Simulation summary

Q: What does r²SCAN give for Ir$_\text{Pt}$ (12-fold site) in InPt$_{5}$Ge (No. 123) (1 in every 20 substituted)?
A: The average DOS within approximately ±0.4 eV of the Fermi level is 0.511 states/eV per atom.

Task: estimate the HSE result for the (010) facet of Al$_{2}$In$_{3}$P$_{5}$ (No. 12) (slab thickness = 3.7 Å).
Answer: computed bandgap 0.72 eV
Experiment gives Al2In3P5 (alloy, P63mc) a band gap of 2.23 eV (nanostructure, 300 K, photoluminescence).

Task: estimate the BEEF-vdW result for the (11$\bar{2}$0) facet of InHgPSe (No. 160) (slab thickness = 6.3 Å).
Answer: E$_{vac}$ − E$_{VBM}$ 5.62 eV

Task: estimate the mBEEF result for Sc substituting for Cu in Cu3AsS4 (P-43m) (1 in 12) (remark: doubtful: the cell isn't fully relaxed).
Answer: average DOS within approximately ±0.4 eV of the Fermi level 0.339 states/eV per atom

Q: What does DFT-LDA give for the (110) facet of IrTiO$_{4}$ (No. 109) (slab thickness = 6.9 Å)?
A: The computed bandgap is 0.00 eV.

Q: What does r²SCAN give for CrMoW (No. 129)?
A: The computed bandgap is 0.00 eV.

Task: estimate the HSE result for Ge$_\text{Pb}$ (8-fold site) in orthorhombic perovskite ZrPbO$_{3}$ (No. 55) (1 in every 8 substituted).
Answer: computed largest spacing between adjacent energy levels near the Fermi level 3.598 eV and computed HOMO-LUMO gap 3.598 eV

Q: What does r²SCAN give for the (110) surface of BeOsSi (I4mm) (10.5 Å film)?
A: The surface energy σ is 2.32 J/m2.